DFT results

Task: estimate the HSE03 result for stishovite (SiO2) (P42/mnm).
Answer: calculated maximum gap around the Fermi energy 7.159 eV and calculated HOMO-LUMO energy gap ΔE_HL 7.159 eV
Measurements on it find an optical gap of 8.75 eV (single crystal, 290 K, optical absorption threshold).

Task: estimate the revTPSS result for a Si dopant on an As site (SiAs) in trigonal As2O6Sr (P-31m, #162) (1 in every 6 substituted).
Answer: calculated maximum gap around the Fermi energy 3.740 eV and calculated HOMO-LUMO energy gap ΔE_HL 0.000 eV

Task: estimate the PBEsol result for a sheet of TiSSe.
Answer: calculated maximum gap around the Fermi energy 0.407 eV and calculated HOMO-LUMO energy gap ΔE_HL 0.407 eV

Q: What does PBE give for Rb replacing K in cubic potassium hexafluorobismuthate (Ia3̄) (substituted fraction x = 1/4)?
A: The calculated maximum gap around the Fermi energy is 5.116 eV and the calculated HOMO-LUMO energy gap ΔE_HL is 2.840 eV.

Q: What does HSEsol give for a neutral vacant N site (VN) in chalcopyrite MgN2Si (I-42d, #122) (supercell of 32 atoms)?
A: The calculated maximum gap around the Fermi energy is 1.860 eV, the calculated HOMO-LUMO energy gap ΔE_HL is 0.754 eV, the total magnetic moment per cell is 0.996 μ_B and the maximum atom-resolved spin moment is 0.133 μ_B.
In experiments on undoped MgN2Si (wurtzite-type superstructure, orthorhombic, Pna21), the band gap is 5.6 eV (powder, X-ray absorption and emission spectroscopy).

Task: estimate the r2SCAN result for a neutral Cl vacancy (5-fold site) in Suzuki-type Li6MgCl8 (Fm-3m) (30-atom cell).
Answer: calculated maximum gap around the Fermi energy 3.832 eV and calculated HOMO-LUMO energy gap ΔE_HL 0.819 eV

Q: What does HSE06@PBE give for orthorhombic SiS2 (Ibam)?
A: The calculated maximum gap around the Fermi energy is 3.853 eV and the calculated HOMO-LUMO energy gap ΔE_HL is 3.853 eV.

Task: estimate the PBE+D3(BJ) result for a Se dopant on a Te site (SeTe) in orthorhombic Na2Te (Pnma, #62) (1 in every 8 substituted).
Answer: calculated maximum gap around the Fermi energy 1.593 eV and calculated HOMO-LUMO energy gap ΔE_HL 1.593 eV

Q: What does PBE0@PBE give for YSb (F-43m)?
A: The calculated maximum gap around the Fermi energy is 2.857 eV and the calculated HOMO-LUMO energy gap ΔE_HL is 2.857 eV.

Task: estimate the LDA result for tetragonal CO4Si (I41md, #109).
Answer: calculated maximum gap around the Fermi energy 4.860 eV and calculated HOMO-LUMO energy gap ΔE_HL 4.860 eV

Q: What does r2SCAN give for In substituting for Cd in CdAs2 (I4122) (1 in 8)?
A: The calculated maximum gap around the Fermi energy is 0.324 eV and the calculated HOMO-LUMO energy gap ΔE_HL is 0.000 eV.
When undoped CdAs2 (I4122) is measured, the band gap is 1.0 eV (298 K).

Q: What does PBE give for a neutral Al-on-La antisite (AlLa) in rhombohedral Al2LaO6Y (R32, #155) (supercell of 40 atoms)?
A: The calculated maximum gap around the Fermi energy is 4.176 eV and the calculated HOMO-LUMO energy gap ΔE_HL is 4.176 eV.